Computed values

Q: What does rVV10 give for VNbTiN3 (space group C2)?
A: The density of states N(E) averaged over approximately EF ± 0.4 eV is 0.572 states/eV per atom.

Task: estimate the DFT-PBE result for CaSrPCl(110) (space group P4/mmm) (film thickness 6.1 Å) (remark: doubtful: it includes the strain energy of another functional's geometry).
Answer: surface energy 0.3 J m-2

Q: What does DFT-PBE give for the (001) surface of FeGa3 (space group P42/mnm) (9.8 Å film) (remark: doubtful)?
A: The mean nearest-neighbor separation is 2.418 Å, the film thickness t from the outermost nuclear positions is 9.681 Å and the shortest interatomic distance d_min is 2.334 Å.

Q: What does DFT (LDA) give for a neutral Ga vacancy (next to 1 As and 3 Sb) in Ga2AlAsSb2 (space group Cm) (36-atom cell, from the pure elements) (remark: doubtful: it includes the strain energy of another functional's geometry)?
A: The E_form is 2.7 eV.

Q: What does DFT-PBEsol give for a neutral Vac_Al center in AlN (space group R-3m) (biaxial ε∥ = +0.8% on (111), 32 atoms/cell)?
A: The maximum local spin moment is 0.063 Bohr magnetons.

Q: What does DFT (LDA) give for an atomically thin sheet of FeMnCl4 (space group C2/m) (1L)?
A: The work function Φ is 5.6 eV.

Q: What does DFT-PBE give for the (0001) surface of C40 TaSi2 (space group P6222) (6.6 Å film)?
A: The surface energy is 2.3 J m-2.

Task: estimate the DFT-PBEsol result for NiAs2 (space group Fm-3m).
Answer: V/N 16 Å^3/atom
When NiAs2 (Pnnm) is measured, the volume is 16.29 Å³/atom (diffraction).

Task: estimate the PBE+D3(BJ) result for a neutral P vacancy in Al2AsP (space group P-4m2) (64-atom cell).
Answer: total spin moment per cell 0.996 Bohr magnetons and maximum local spin moment 0.034 Bohr magnetons

Q: What does PBE0 give for cubic perovskite CdCsBr3 (space group Pm-3m)?
A: The calculated E_gap is 2.3 eV.
Measurements on CdCsBr3 (P63/mmc) find an optical gap of 4.1 eV (experimental value quoted from earlier work).

Q: What does HSE06@PBE give for wurtzite SnC(11-20) (hydrogen-terminated film, 5.3 Å thick)?
A: The E_vac − E_VBM is 5.5 eV.

Task: estimate the DFT-PBEsol result for a vanadium substitutional on W (site 1 of 3) in ordered W0.75Mo0.25O3 (space group P4) (1 out of 6).
Answer: cell parameter a 5.263 Å, unit-cell parameter c 7.949 Å, average distance from the dopant site to its 5 nearest neighbors 1.826 Å and volume change per atom 1.863 %

Task: estimate the DFT-PBE result for ordered In0.4Al0.6As(100) (space group I-4m2) (film thickness 8.3 Å).
Answer: E_vac − E_VBM 5.0 eV

Q: What does DFT-PBE give for hexagonal GeO2(0001) (film thickness 11.4 Å)?
A: The E_vac − E_VBM is 8.3 eV.

Q: What does DFT-r2SCAN give for zincblende GaN(110) (film thickness 8.0 Å)?
A: The E_vac − E_CBM is 4.2 eV.
Measurements on GaN (P63mc) find an electron affinity of 4.1 eV.

Task: estimate the DFT-PBE result for a neutral Cd_Ni center in NiCdO2 (space group R-3m) (28-atom host supercell).
Answer: total spin moment per cell 11.99 Bohr magnetons and maximum local spin moment 1.531 Bohr magnetons

Task: estimate the DFT-PBEsol result for Al5As4Sb (space group R3m).
Answer: bulk modulus K 67 GPa

Q: What does DFT-PBE give for Cu substituting for Ni in Co3NiSi8 (space group Pm-3m) (1 in 4)?
A: The cell parameter a is 5.378 Å, the average distance from the dopant site to its 8 nearest neighbors is 2.396 Å and the volume change per atom is 0.480 %.

Q: What does revPBE+D3(BJ) give for a neutral Sb vacancy in Al3As2Sb (space group I-4m2) (30-atom cell, from the pure elements) (remark: doubtful: it includes the strain energy of another functional's geometry)?
A: The E_form is 3.0 eV.

Task: estimate the vdW-DF-cx result for ordered Hf0.5Zr0.5N (space group P-6m2) (remark: doubtful: it includes the strain energy of another functional's geometry).
Answer: formation energy -2.1 eV atom⁻¹

Q: What does DFT-r2SCAN give for TiHf2C3(001) (space group Immm) (film thickness 19.1 Å)?
A: The density of states N(E) averaged over approximately EF ± 0.2 eV is 0.211 states/eV per atom.

Task: estimate the DFT-PBE result for the (010) surface of AuGa (space group Pnma) (5.6 Å film).
Answer: work function Φ 4.2 eV

Q: What does r2SCAN+D3(BJ)-ATM give for Cd substituting for Zn in Mg2ZnO3 (space group P-3m1) (1 in 6) (remark: doubtful: it includes the strain energy of another functional's geometry)?
A: The substitution energy is 1.1 eV.

Q: What does DFT-PBEsol give for PdNiGe2 (space group Pmn21)?
A: The density of states N(E) averaged over approximately EF ± 0.2 eV is 0.274 states/eV per atom.

Q: What does DFT-r2SCAN give for a Pb_As center (8-fold site) in Hf2SiAs3 (space group P-4m2) (1 out of 12)?
A: The cell parameter a is 3.678 Å, the unit-cell parameter c is 8.214 Å, the average distance from the dopant site to its 8 nearest neighbors is 2.801 Å and the volume change per atom is 2.558 %.

Task: estimate the PW91 result for a thin (100)-oriented layer of In4CuAg (film thickness ~10 Å).
Answer: work function Φ 4.0 eV

Task: estimate the DFT-r2SCAN result for Cl substituting for N (next to 5 Hf and 1 Zr) in Hf4ZrN5 (space group I4/m) (6.67% Cl).
Answer: cell parameter a 7.241 Å, unit-cell parameter c 4.572 Å, average distance from the dopant site to its 6 nearest neighbors 2.522 Å and volume change per atom 3.341 %

Q: What does DFT-PBEsol give for Hf4CN2 (space group I-4m2)?
A: The formation energy is -1.4 eV atom⁻¹.

Task: estimate the DFT-r2SCAN result for stage-1 LiC6(10-10) (film thickness 3.7 Å) (remark: doubtful: it includes the strain energy of another functional's geometry).
Answer: surface energy 3.8 J m-2

Task: estimate the LDA (VWN) result for ZrCu2P2(0001) (space group P-3m1) (film thickness 6.1 Å).
Answer: density of states N(E) averaged over approximately EF ± 0.2 eV 0.196 states/eV per atom

Q: What does DFT-r2SCAN give for Al2CuIr (space group Cmme)?
A: The density of states N(E) averaged over approximately EF ± 0.2 eV is 0.072 states/eV per atom.

Task: estimate the DFT (LDA) result for a Si_Ga center (6-fold site) in AlGa3Mg2O8 (space group Imm2) (1 out of 6).
Answer: cell parameter a 5.781 Å, unit-cell parameter b 5.807 Å, unit-cell parameter c 8.097 Å, average distance from the dopant site to its 6 nearest neighbors 1.824 Å and volume change per atom 0.078 %